First-principles data

Ga3NPSb (space group P3m1); PBEsol; average volume per atom 20 Å3/atom
Ta8MnMo (space group P-1); PET-OMat-S (machine-learned potential); average volume per atom 17 Å3/atom
GaInF4 (space group C2/c); HSE03+SOC; average volume per atom 15 Å3/atom
PdTa (space group P4/nmm); HSE12s; average volume per atom 16 Å3/atom
alpha-tungsten(VI) oxide (space group P4/nmm); PBEsol; average volume per atom 14 Å3/atom [expt.: volume 13.83 Å³/atom (diffraction)]
silver aluminium sulfide (space group R-3m), under uniaxial strain of -3.6% in the [1-100] direction; HSE06; average volume per atom 19 Å3/atom [expt.: unstrained AgAlS2 (P3m1): volume 18.14 Å³/atom (diffraction)]
AlCuSeS (space group Cc); PBEsol; average volume per atom 20 Å3/atom
AlPtTi<sub>6</sub> (space group Pm-3); AM05; average volume per atom 16 Å3/atom
LiSe<sub>8</sub> (space group C2); HSE12s; average volume per atom 29 Å3/atom
ordered Ga<sub>0.75</sub>Al<sub>0.25</sub>As<sub>0.5</sub>Sb<sub>0.5</sub> (space group R3m), under uniaxial strain of +1% in the [1-100] direction; Hartree-Fock; average volume per atom 27 Å3/atom
ordered Sn<sub>1.5</sub>Ge<sub>0.5</sub>C (space group I-4m2); PBEsol; average volume per atom 20 Å3/atom
Ni<sub>2</sub>CoFe (space group P4/mmm), (001) biaxial strain, ε = +1%; PBEsol; average volume per atom 11 Å3/atom
Bi<sub>2</sub>S<sub>2</sub>Te (space group I4/mmm); r2SCAN+D3(BJ); average volume per atom 27 Å3/atom
ZnRh<sub>2</sub>Mo (space group I4/mmm); r²SCAN; average volume per atom 14 Å3/atom
N (space group P63/mmc), at 0.5 GPa; PBEsol+D3(BJ); average volume per atom 19 Å3/atom
AlGaTe<sub>3</sub> (space group R32); r²SCAN; average volume per atom 27 Å3/atom
cobalt phosphosulfide (space group Pmn2<sub>1</sub>), under uniaxial strain of +2% in the [100] direction; PBEsol; average volume per atom 13 Å3/atom
AgRhO2 (space group P63/mmc); r²SCAN; average volume per atom 13 Å3/atom
FeInCl<sub>6</sub> (space group P-1); PBEsol; average volume per atom 22 Å3/atom
beta-gallium(III) oxide (space group C2/m), (001) biaxial strain, ε = -2%; r²SCAN; average volume per atom 10 Å3/atom [expt.: unstrained Ga2O3 (C2/m): volume 10.44 Å³/atom (273 K, diffraction)]
InAu (space group I4<sub>1</sub>/amd); LDA; average volume per atom 19 Å3/atom
α-Ti (space group P63/mmc), -1.6% uniaxial strain along [1-100]; MEAM (force field); average volume per atom 18 Å3/atom [expt.: unstrained Ti (P63/mmc): volume 17.66 Å³/atom (diffraction)]
BeCaSi<sub>2</sub>As<sub>4</sub> (space group I-4); PBEsol+D3; average volume per atom 22 Å3/atom
Mg3Hf5ZrN3 (space group Cm); r²SCAN; average volume per atom 17 Å3/atom